Computed values

Ti3C (R-3m), (01-15) surface
functional: GGA-PBEsol
surface energy: 2.40 J/m2

Be3 Hg1 I6 (R3̄), (32̄1̄2) surface
functional: r2SCAN+rVV10
surface energy: 0.21 J/m2

Al2 Li2 Mg3 Se5 Te2 (P3̄m1)
functional: r2SCAN+rVV10
shear modulus: 19 GPa
Young's modulus: 48 GPa

O5 V2 (Fdd2)
functional: r2SCAN+U
computed band gap: 3.11 eV
measured: O5 V2 (Pmmn): band gap 2.35 eV

C5 Si7 (Pmc2₁), (0 1 0) surface, slab: large
functional: the study of adsorption in HSE06+D4 (starting from r2SCAN's structures)
adsorption energy of H by HSE06+D4: -1.20 eV

K2 O9 Os2 (P1̄)
functional: HSE
computed band gap: 2.68 eV

Ba2 Cs1 F2 Hg2 Na1 S2 Se2 (C2/m)
functional: r2SCAN+rVV10
volume: 25.5 Å³/atom

Ag4 Ga3 Sc8 Sn1 (Pm3̄m)
functional: r²SCAN
density: 5.85 g/cm³
energy above competing phases: 36 meV/atom
cohesive energy: 3.96 eV/atom
states at Fermi level: 0.68 per eV per atom

B12 Sb2 Ti7 (P6̄m2)
functional: r²SCAN
volume: 10.8 Å³/atom

Cl2 Hf1 N2 Zr1 (R3m)
functional: r²SCAN
magnetic moment: 0.00 μB/atom

C5 Hf2 O4 Zr6 (C2/m)
functional: r²SCAN
magnetic moment: 0.00 μB/atom

ordered W₀.₅Mo₀.₅O₃ (P1)
functional: r²SCAN
magnetic moment: 0.00 μB/atom

B3 C3 Sc2 (P6₃/mcm)
functional: r²SCAN
shear modulus: 176 GPa
Young's modulus: 414 GPa

Ga3Al5N8 (I-43m)
functional: r²SCAN
magnetic moment: 0.00 μB/atom

rock-salt TiN (Fm-3m)
functional: r2SCAN+rVV10
volume: 9.4 Å³/atom
measured: volume 9.49 Å³/atom (diffraction)

ordered SnSe₀.₇₅S₁.₂₅ (Cm), Agᵢ
functional: r2SCAN+rVV10
volume that one added Ag atom takes up: 17.4 Å³
change of the cell's net moment with one Ag atom added: 0.00 μB